DFT results

compound & symmetry & case & functional & remark & calculated band-gap energy [eV] & measured \\
\hline
Mg2La & Fd-3m & - & DFT-PBE & - & 0.0 & band gap 0 eV (C15, a metal, no gap) \\
CaSi2Ge2 & P-3m1, No. 164 & - & PBE+D3(BJ) & - & 0.0 & - \\
Sr2Pb & Pnma, No. 62 & in the Sr2Sn lattice & SCAN & doubtful: so small a gap may close between the k-points & 0.1 & - \\
trigonal Mg3As2 & - & - & DFT-PBE & - & 0.9 & Mg3As2 (cubic, Ia-3): band gap 2.6 eV \\
Mo3Ru2Al & P4/mmm, No. 123 & in the Ta3Ru2Al lattice & DFT-r2SCAN & - & 0.0 & - \\
magnesite (MgCO3) & - & - & PBE+D4 & - & 5.0 & - \\
rock-salt NbC & Fm-3m, No. 225 & uniaxial strain ∥ [110]: -1.2% & DFT-PBE & - & 0.0 & unstrained NbC (Fm-3m): band gap 0 eV (a metal, no gap) \\
NaYS2 & R-3m & at 2 GPa & DFT (LDA) & - & 1.9 & NaYS2 (R-3m): band gap 4.01 eV (doped, band edge in photoluminescence excitation) \\